DFT results

LaScZn2 (No. 123) | PET-OMat-S (machine-learned potential) | V/N: 22.5 A^3/atom
In4NP2As (Pm) | LDA | V/N: 22.7 A^3/atom
Ba2SrSb2 (No. 164) | LDA | V/N: 39.7 A^3/atom
FeGa2Te4 (No. 111), -1.2% [001] uniaxial strain | HSE06 (remark: not the ground state) | V/N: 31.0 A^3/atom
ZrZn2 (P-62m) | r2SCAN | V/N: 16.8 A^3/atom [experiment: ZrZn2 (Fd-3m): volume = 16.86 Å³/atom (diffraction)]
InSbO3 (No. 160), pressure: 6 GPa | MS-B86bl | V/N: 15.2 A^3/atom
Mg4Al (I4/m) | PET-MAD-S 1.6 (machine-learned potential) | V/N: 21.1 A^3/atom
CsAuCdSe2 (No. 67), (001)-plane biaxial strain: -0.75% | r2SCAN | V/N: 31.2 A^3/atom
GaSb3Se4Te2 (No. 160) | LDA | V/N: 25.8 A^3/atom
Na3TeF (No. 221), (001)-plane biaxial strain: -1.6% | PBEsol | V/N: 19.9 A^3/atom
ordered Cd0.5Hg0.5S0.5Se0.5 (No. 156) | r²SCAN+rVV10 | V/N: 27.0 A^3/atom
SrCa2Al (P4/mmm) | HSE12s | V/N: 37.7 A^3/atom
BaCaMo4O8 (Amm2), +3.6% uniaxial strain along [001] | PET-OMat-S (machine-learned potential) (remark: doubtful: it relaxed to a cell whose proportions differ from the given one's by over 8%) | V/N: 13.7 A^3/atom
Y3ScAu4 (No. 123) | r2SCAN | V/N: 22.1 A^3/atom
TaNSe (No. 166) | r²SCAN+D3(BJ) | V/N: 16.5 A^3/atom
B3AlSb4 (Pm) | r²SCAN+D3(BJ) | V/N: 20.5 A^3/atom
NaTlO (R-3m) | rev-vdW-DF2 | V/N: 19.0 A^3/atom
ordered Si0.5Ge0.5 (No. 146) | MACE-MPA-0 (machine-learned potential) | V/N: 19.9 A^3/atom
BaSrAgBi (No. 216), pressure: 4 GPa | r2SCAN | V/N: 31.5 A^3/atom
TaNbSi3C5 (P3m1), at 6 GPa | LDA | V/N: 11.3 A^3/atom
Ti3Te4 (R-3m) | rVV10 | V/N: 26.4 A^3/atom
BAs (No. 194) | r2SCAN | V/N: 12.4 A^3/atom [experiment: BAs (F-43m): volume = 13.63 Å³/atom (diffraction)]
Ga3Al2N2As3 (No. 160) | SevenNet-l3i5 (machine-learned potential) | V/N: 18.4 A^3/atom
ZnSiAsSb (No. 9) | HSE06 | V/N: 24.5 A^3/atom